Computed values

When a 2D sheet of In2TeSe (P3m1) (3-layer slab) is calculated with PBEsol+D3, the calculated smallest direct gap is 0.627 eV. We ran LDA on the (1 1 0) surface plane of ZnSe (14.2-Å-thick slab) and found that its calculated smallest direct gap is 1.385 eV. When bulk ZnSe (F-43m) is measured, the band gap is 2.67 eV (300 K, direct). We ran HSE06@PBE on the (110) surface of rock-salt SrTe (Fm-3m) (9.4 Å film) and found that its calculated smallest direct gap is 2.571 eV. Measurements on bulk SrTe (Fm-3m) find a smallest direct gap of 3.6 eV (optical spectroscopy). We ran HSE06@PBE on the (11-20) surface of wurtzite ZnTe (P63mc) (4.3 Å film) and found that its calculated smallest direct gap is 3.573 eV. When ZnTe (P63mc) is measured, the optical gap is 3.13 eV (nanostructure, 1.5 nm, (11-20) face, UV-Vis absorption). We ran PBE0@PBE on a 2D sheet of CdPSe3 (R-3) (1 monolayer) and found that its calculated smallest direct gap is 3.227 eV. When a (11-20) slab of CdZn3S4 (film thickness ~8 Å, plane indexed on the ordered lattice, Te replacing the outermost S atoms) is calculated with GGA-PBE, the calculated smallest direct gap is 2.236 eV. When the (1 0 0) surface plane of guanajuatite (Bi2Se3) (5.8-Å-thick slab) is calculated with HSE06@PBE, the calculated smallest direct gap is 1.786 eV. When bulk Bi2Se3 (rhombohedral, R-3m) is measured, the band gap is 0.3 eV (single crystal). We ran GGA-PBE on the (1 1 0) surface plane of PbSnS2 (Pmc21) (11.9-Å-thick slab) and found that its calculated smallest direct gap is 0.851 eV. When a 2D sheet of BN (P-6m2) (2-layer slab) is calculated with HSE06@PBE, the calculated smallest direct gap is 5.931 eV. When BN (hexagonal (h-BN), P63/mmc) is measured, the smallest direct gap is 6.45 eV (film, doped, 300 K, photocurrent excitation spectroscopy). When a 2D sheet of gray As (2-layer slab) is calculated with HSE, the calculated smallest direct gap is 1.049 eV. Experimentally, bulk As (orthorhombic, Cmce) has a band gap of 0.3 eV (approximate, electrical gap, conductivity vs temperature). When cadmoselite (CdSe) is calculated with GGA-PBE, the calculated smallest direct gap is 0.605 eV. Experimentally, CdSe (P63mc) has a band gap of 1.75 eV (hexagonal). We ran optB86b-vdW on a 2D sheet of rucklidgeite (PbBi2Te4) (1 monolayer) and found that its calculated smallest direct gap is 1.290 eV. When a 2D sheet of Sb4S3Se3 (Pmc21) (1 monolayer) is calculated with PBE0@PBE, the calculated smallest direct gap is 2.388 eV. In the lab, Sb4S3Se3 (alloy, Pnma) shows a band gap of 1.33 eV (nanostructure, optical absorption). When the (1 0 0) surface plane of γ-TaNO (18.6-Å-thick slab) is calculated with HSE06@PBE, the calculated smallest direct gap is 3.766 eV. When bulk TaNO (C2/m) is measured, the smallest direct gap is 2.59 eV (powder, optical). We ran HSE06@PBE on a 2D sheet of Bi3SbS3Te3 (Pm) (1 monolayer) and found that its calculated smallest direct gap is 1.587 eV. We ran HSE on the (11-20) surface plane of HgZnSSe (P3m1) (10.1-Å-thick slab) and found that its calculated smallest direct gap is 1.934 eV. We ran r2SCAN+rVV10 on a 2D sheet of 1T-HfS2 (P-3m1) (2-layer slab) and found that its calculated smallest direct gap is 2.368 eV. When a sheet of InGaSSe (R3m) (2 layers) is calculated with PBE+D3(BJ), the calculated smallest direct gap is 1.144 eV. When SnGeO4 (Cmmm) is calculated with LDA, the calculated smallest direct gap is 0.361 eV. When In2GaN3 (Cmc21) is calculated with HSE06@PBE, the calculated smallest direct gap is 1.088 eV. When a 2D sheet of MoSSe (Cm) (5-layer slab) is calculated with HSE06@PBE, the calculated smallest direct gap is 1.705 eV. We ran HSE06@PBE on the (10-10) surface of AlInO3 (P63/mmc) (8.5 Å film) and found that its calculated smallest direct gap is 3.136 eV. We ran SCAN on the (1 1 0) surface plane of Si (hydrogen-terminated film, 9.7 Å thick) and found that its calculated smallest direct gap is 1.349 eV. Experimentally, bulk Si (Fd-3m) has a smallest direct gap of 3.4 eV (298 K, at Γ). We ran HSE on the (1 1 0) surface plane of MgO (22.3-Å-thick slab) and found that its calculated smallest direct gap is 3.551 eV. Experimentally, bulk MgO (rock salt, Fm-3m) has a band gap of 7.83 eV.